First-principles data

* SiGe3O8 in C2, No. 5: MACE-MPA-0 (machine-learned potential) volume 15.9 Å³ per atom
* Ti2Zr3N5 in C2/m, No. 12: SevenNet-0 (machine-learned potential) E_f -1.71 eV/atom
* GaPd2 in Pnma, No. 62: DFT (PBE) a-axis lattice constant 5.582 Å, unit-cell edge length b 4.101 Å, lattice parameter c 7.888 Å, ρ 10.39 g/cc, average nearest-neighbor distance ⟨dNN⟩ 2.581 Å, shortest interatomic contact 2.574 Å; vs experimental value: a = 5.483, b = 4.056, c = 7.786 Å (295 K, diffraction, on the paper's own axes)
* 2H-copper indium oxide in P6_3/mmc, No. 194, cadmium replacing indium, 1 of 8 replaced: DFT (PBEsol) a-axis lattice constant 3.317 Å, lattice parameter c 11.56 Å, average distance from the dopant site to its 6 nearest neighbors 2.284 Å, volume change per atom 0.602 %
* Al2PdAg in Fm-3m, No. 225, (1 1 0) facet, 6.6 Å thick: DFT (PBE) average nearest-neighbor distance ⟨dNN⟩ 2.685 Å, film thickness measured between the outermost atomic centers 4.897 Å, shortest interatomic contact 2.636 Å
* PtZrGe2 in Pmn2_1, No. 31, (1 0 0) facet, 4.1 Å thick: DFT (PBE) DOS near EF (about ±0.2 eV) 0.548 states/eV per atom
* Si3Ge9N16 in P1: RPBE (remark: doubtful: it includes the strain energy of another functional's geometry) E_f -0.09 eV/atom
* NiAs-type SnPt in P6_3/mmc, No. 194, (10-10) facet, 7.1 Å thick: DFT (PBEsol) surface energy σ 1.10 J m⁻²
* Nb3TaP3N in Pm, No. 6: DFT (r2SCAN) DOS near EF (about ±0.4 eV) 0.218 states/eV per atom, mixing enthalpy with respect to Pmm2 TaNb3N4 and Pmm2 TaNb3P4 180.8 meV atom⁻¹
* B2 CuSc in Pm-3m, No. 221: DFT-LDA volume 16.0 Å³ per atom; vs experimental value: volume 17.26 Å³/atom (diffraction)
* ZnSnSb2 in I-42d, (110) surface, 4.4 Å film: DFT (r2SCAN) surface energy σ 0.46 J m⁻²
* GaScN2 in P3m1, No. 156, (11-20) facet, 10.1 Å thick: HSE03 electron affinity χ 2.12 eV
* Ti2ZrHfO8 in I-4, No. 82: DFT (r2SCAN) (remark: doubtful: it includes the strain energy of another functional's geometry) E_f -3.58 eV/atom
* HfCdAs2O8 in I-4m2, No. 119, (1 0 0) facet, 3.4 Å thick: DFT (PBEsol) electron affinity χ 5.01 eV
* ScGe2SbS5 in P3m1, No. 156, atomically thin sheet, 2-layer stack: r2SCAN+rVV10 (remark: doubtful) work function φ 6.72 eV
* CaB2H8 in P42/m, Zn substituting for B, 12.5% Zn: DFT (PBEsol) total magnetic moment per cell 1 μ_B, maximum spin magnetic moment on a single atom 0.117 μ_B